First-principles data

| Crystal | Symmetry | System | Functional | Remark | Result | measured |
|---|---|---|---|---|---|---|
| Lu2Sc2As3P | I4/mmm | - | PET-MAD-S 1.6 (machine-learned potential) | - | K_0 89 GPa | - |
| R-Nb₂O₅ | - | - | DFT-PBEsol | - | average volume per atom 13.9 Å^3/atom | volume 14.64 Å³/atom (diffraction) |
| Ca2 Cd1 F8 Mg1 | Pmm2 | - | PBE+D3(BJ) | doubtful: the cell and its end members may not have kept one structure | CaCdF₄–CaMgF₄ mixing energy (Pmmn endmembers as reference) 7.371 meV/atom | - |
| Hf1 Mn2 Sb2 Ta3 | Pm | - | DFT-PBE | - | crystallographic density D_x 12.65 g/cm3; avg. NN distance r_NN 2.649 Å; unit-cell parameter a 5.134 Å; unit-cell parameter b 5.310 Å; c-axis length 5.175 Å; conventional-cell β 91.47 ° | - |
| low-temperature orthorhombic La₂CuO₄ | - | - | AM05 | - | average DOS within approximately ±0.4 eV of the Fermi level 0.156 states/eV per atom | - |
| Mo2Cr | I4/mmm | (110) surface, 10.9 Å film | DFT-PBE | doubtful | average DOS within approximately ±0.2 eV of the Fermi level 0.895 states/eV per atom | - |
| Mg3P2 | P-3m1 | (11-20) surface, 12.4 Å film | LAK | - | IP 4.55 eV | - |
| chalcopyrite AgGaS₂ | I4̄2d | (110) surface plane, slab thickness = 8.2 Å | DFT-r2SCAN | - | avg. NN distance r_NN 2.297 Å; slab thickness between the outermost nuclei 7.158 Å; minimum atomic pair distance r_min 2.162 Å | - |
| Mg1 Se2 Zn1 | R3m | (112̄0) surface plane, slab thickness = 4.1 Å | SevenNet-0 (machine-learned potential) | - | surface formation energy 0.31 J m-2 | - |
| O2 Sn1 | P3₁21 | (101̄0) surface plane, slab thickness = 10.6 Å | RPBE | - | electron affinity (EA) 5.99 eV | O2 Sn1 (P42/mnm): electron affinity 4.9 eV |
| Ge1 O4 Si1 | P2₁/c | (001) surface plane, slab thickness = 9.4 Å | DFT-PBE | - | electron affinity (EA) 4.46 eV | - |
| B1 C2 Sc2 | I4/mmm | (110) surface plane, slab thickness = 9.4 Å | DFT-PBE | - | work function Φ 3.28 eV | - |
| 1T-HfSe₂ | P3̄m1 | 2D sheet, 4 layers thick | DFT-PBE | - | electron affinity (EA) 5.05 eV | - |
| Li2 Nb1 O6 Ta1 | R3̄ | (112̄0) surface plane, slab thickness = 10.3 Å | DFT-PBEsol | - | avg. NN distance r_NN 1.889 Å; slab thickness between the outermost nuclei 9.749 Å; minimum atomic pair distance r_min 1.768 Å | - |
| trigonal Te | P3221 | (10-11) surface, 14.8 Å film | DFT-PBE | - | calculated band gap 0.00 eV | bulk Te (P3121): band gap 0.33 eV (0 K) |
| Cu1 H3 K1 | I4/mcm | Y_K, substitution level 1/8 | DFT (LDA) | doubtful: it includes the strain energy of another functional's geometry | ΔE_sub -2.60 eV | - |